DFT results

crystal & space group & case & functional & remark & result & observed \\
\hline
Mg$_3$SSe$_2$ & Cc & $\mathrm{Te_{S}}$ center, 1 in every 6 substituted & DD-r2SCANH & - & calculated largest energy gap near the Fermi level 4.378 eV; calculated E$_{gap}$ (HOMO-LUMO) 4.378 eV & - \\
Cs$_2$Ag$_2$TiS$_4$ & P4$_2$/mcm & $\mathrm{Zr_{Ti}}$ center, 1 in every 4 substituted & GGA-PBEsol & - & calculated largest energy gap near the Fermi level 1.581 eV; calculated E$_{gap}$ (HOMO-LUMO) 1.581 eV & undoped Cs2Ag2TiS4 (P42/mcm): band gap 2.44 eV (optical absorption) \\
hexagonal delafossite YCuO$_2$ & - & $\mathrm{Ta_{Y}}$ center, 1 in every 8 substituted & DSH & doubtful: the moment doesn't fit the electron count, so bands are partly filled on this k-mesh & calculated largest energy gap near the Fermi level 1.780 eV; calculated E$_{gap}$ (HOMO-LUMO) 0.000 eV; total magnetic moment per cell 1.5 μB; highest spin moment of any atom 0.709 μB & undoped YCuO2 (phase not stated): optical gap 3.5 eV \\
K$_2$CdCl$_4$ & C2/m & - & r2SCAN-L & - & calculated largest energy gap near the Fermi level 4.010 eV; calculated E$_{gap}$ (HOMO-LUMO) 4.010 eV & - \\